We ran DFT-r2SCAN on Sn3Al5Ir8W2Ta6Li3(10-11) (R3m) (remark: may be polar) and found that its surface energy is 2.03 J/m2. When Y2OS2 (Pnma) is calculated with DFT-r2SCAN, the formation energy is -2.95 eV/atom. We ran an estimate of Ce³⁺'s light (r²SCAN+U ΔSCF and a learned potential's force constants, scaled to measurement) on Sr4LiB3N6 (Im-3m) and found that its estimated energy of Ce³⁺'s 5d-4f emission is 2.46 eV. When Pa2Pt2Y2Ce7O24 (Cm) is calculated with DFT-r2SCAN, the density is 8.13 g/cm³, the energy above competing phases is 25 meV/atom and the cohesive energy is 6.91 eV/atom.